- VSnO2 (C2/m, #12): a test of r2SCAN's magnetic order (no splitting calculated) (remark: not an altermagnet) mean altermagnetic spin-splitting energy calculated with the HSE06 hybrid functional 0.000 eV
- BiF3 (Pnma): AFQMC on the volume (against r2SCAN) auxiliary-field quantum Monte Carlo correction to the volume -1.2 %
- Ni6Sc3Ge2 (Im-3m, #229): r2SCAN ρ 6.82 g cm⁻³, signed distance to the hull of all other phases (positive above) 20 meV per atom, cohesive energy per atom 4.94 eV atom⁻¹, DOS at EF 0.53 per eV per atom
- Cr2Ti4Ge5 (Ibam, #72): r2SCAN magnetic moment per atom 0.00 μ_B/atom
- rutile GeO2: HSE06 calculated minimum direct band gap 3.74 eV, calculated Eg (with SOC) 3.74 eV; vs experiment: band gap 4.68 eV (rutile, 10 K, optical absorption)
- ZrAsTe (Immm, #71): r2SCAN+rVV10 G 65.8 GPa, E 158 GPa
- L12 Mn3Ge (Pm-3m), (110) surface: r2SCAN surface energy 1.61 J m-2
- Fe7Ni5 (P4/mmm): r2SCAN ρ 8.38 g cm⁻³, signed distance to the hull of all other phases (positive above) 15 meV per atom, cohesive energy per atom 4.74 eV atom⁻¹, DOS at EF 0.64 per eV per atom
- Ta2V3B6 (Cmmm), (081) surface: r2SCAN electron work function 4.72 eV
- CuCdF4 (I4/mcm), element: Cu: r2SCAN+U+V (U and V by linear response) largest magnetic moment on any atom calculated with r2SCAN+U+V 0.81 Bohr magnetons
- IrY2O6 (P212121, #19): r2SCAN largest atom-resolved magnetic moment 1.05 Bohr magnetons, net magnetization 0.00 T, E(lowest non-FM order) − E(FM) -39 meV per magnetic atom
- MnNb2O6 (Pbcn): HSE06 calculated minimum direct band gap 3.46 eV
- Sc5Se2 (C2/c, #15): r2SCAN magnetic moment per atom 0.00 μ_B/atom
- (112) NiTi2 surface (I4/mmm, #139), nonmagnetic calculation: r2SCAN electron work function 3.70 eV
- Cu2ScP2 (P-3m1, #164): r2SCAN energy released in the reaction with solid sulfur 1.48 eV per S atom, relative mass increase Δm/m0 for the first S uptake step 20.6 %
- TlKS (P21/m, #11): AFQMC on cohesion (against r2SCAN+rVV10) auxiliary-field quantum Monte Carlo correction to the cohesive energy -0.09 eV atom⁻¹
- Pt2SrB (P6222, #180): r2SCAN heat of formation -0.78 eV atom⁻¹
- tetragonal CdP2: a photovoltaic cell's simulation (drift-diffusion, with HSE06's gap and AMSET on r2SCAN's bands) power conversion efficiency under lamp illumination 5.33 %, FF (lamp illumination) 80 %, short-circuit current per unit incident power under lamp illumination 65 mA/W, open-circuit voltage (VOC) under the lamp 1.02 V
- low-pressure Mg3BN3: HSE06 calculated minimum direct band gap 2.53 eV
- LiCu2AsS4 (I-42m): r2SCAN heat of formation -0.51 eV atom⁻¹
- Rb2LiCl3 (Cmcm): r2SCAN+rVV10 ρ 2.88 g cm⁻³, signed distance to the hull of all other phases (positive above) 2 meV per atom, cohesive energy per atom 3.43 eV atom⁻¹
- (010) delta-AlO3H3 surface: r2SCAN+rVV10 surface energy 1.15 J m-2
- CuAu-I ordered GaInAs2: HSE06 calculated minimum direct band gap 0.71 eV; vs experiment: Ga0.5In0.5As (alloy, F-43m): band gap 0.72 eV (polycrystal, 300 K, direct, n = 5e16 to 2.5e18 cm-3, photoconductivity)
- Ga3Mn2 (P-3m1, #164): r2SCAN mean atomic volume 16.0 Å^3/atom
- Th5Si6 (Cmmm): PBEsol mean atomic volume 22.6 Å^3/atom
- Zn4RhGd (F-43m, #216): r2SCAN+rVV10 mean atomic volume 15.4 Å^3/atom
- Ni3ZnB2 (C2/m): r2SCAN+DMFT at 600 K with a fixed double counting, paramagnetic paramagnetic DMFT band gap 0.0 eV, m*/m_band (DMFT) 1.18, DMFT electronic specific heat coefficient per formula unit 4.8 mJ/(mol K²), instantaneous on-site magnetic moment m_inst (DMFT) 1.029 Bohr magnetons, DMFT persistent local moment 0.04 Bohr magnetons
- Na2BSO4F3 (P-1, #2): HSE06 calculated energy band gap 8.03 eV
- Zr4IrGa (P4/mcc): r2SCAN calculated energy band gap 0.00 eV
- Ag2TeS3 (Cc), (021) surface: r2SCAN surface energy 0.24 J m-2
- Li2W2O7 (P-1): r2SCAN heat of formation -2.39 eV atom⁻¹
- CrCeB4 (Pbam, #55): r2SCAN heat of formation -0.59 eV atom⁻¹